First-principles data

Compound; Symmetry; System; expt.; Functional; Volume [Å³ per atom]
Li2SnI4; C2/m; -; -; SCAN; 37.0
LiCa4Ga3N6; Im-3m; -; -; SOGGA11-X; 16.3
Sc2Se3; Pnma; -; -; DFT-PBEsol; 20.5
CaMgAg4; F-43m; -; -; DFT (LDA); 19.1
Rh3NiGa2; P-3m1; -; -; DFT-r2SCAN; 13.2
HfTaAlC; P-6m2; -; -; DFT-r2SCAN; 15.2
ordered GaP0.6Sb0.4; R3m; +0.8% uniaxial strain along [11-20]; -; DFT-r2SCAN; 23.6
Nb4GaC2P; P-6m2; -; -; SCAN; 14.1
CsAcTe2; P63/mmc; -; -; PET-MAD-S 1.6 (machine-learned potential); 45.5
chalcopyrite CuInSe2; -; +0.8% uniaxial strain along [110]; unstrained CuInSe2 (I-42d): volume 24.24 Å³/atom (diffraction); DFT-PBEsol; 24.1
MgMoRh2; Cmmm; -; -; SevenNet-l3i5 (machine-learned potential); 15.3
Au2SnCuIn2; P-4m2; -; -; DFT-r2SCAN; 22.1
InAl2B2As5; R3m; -; -; DFT-PBEsol; 20.0
In4AlP4Sb; R3m; -; -; r2SCAN+rVV10+SOC; 26.1
YScAl2Ge2; Pm; -; -; DFT-r2SCAN; 19.1
Ba2SrLa3Ca6; I4mm; -; -; MACE-MPA-0 (machine-learned potential); 44.5
Cd3In2GaP3Se3; Cm; -; -; r2SCAN+SOC; 26.0
Yb2ScInO; P4/mmm; -; -; PBEsol+U; 19.3
Ag7Si; Fm-3m; -; -; TM; 16.4
tetragonal MoGe2; -; -; MoGe2 (Pnma): volume 15.65 Å³/atom (diffraction); DFT (LDA); 14.7
Ga4NP2As; Cm; +2.4% biaxial strain in the (001) plane; -; SevenNet-0 (machine-learned potential); 19.8
V; Im-3m; -; volume 13.94 Å³/atom (diffraction); DFT-r2SCAN; 13.3
Zn3TeN4; I-42m; -; -; HISS; 12.3
TiTaCu; P4/nmm; at 6 GPa; -; EAM (force field); 15.4
Ti3MoC3N; Amm2; -; -; AM05; 9.8
La2CrMoO8; C2; +2% uniaxial strain along [001]; -; DFT-PBEsol; 13.4
WSn3S3Se5; P3m1; -; -; rVV10; 24.4
WPt3; Pmmm; -; -; PET-OMAD-S (machine-learned potential); 15.0
ZnGeN2; R-3m; -; ZnGeN2 (Pna21): volume 11.40 Å³/atom (diffraction); DFT (LDA); 9.4
ordered Mg0.25Cd0.75B2; P6/mmm; -; -; DFT-HSE06; 10.6
SrRu2GaAs; I4mm; -; -; DFT-r2SCAN; 19.4
Mo3SnS7Te; P3m1; +0.5% uniaxial strain along [1-100]; -; rVV10; 20.6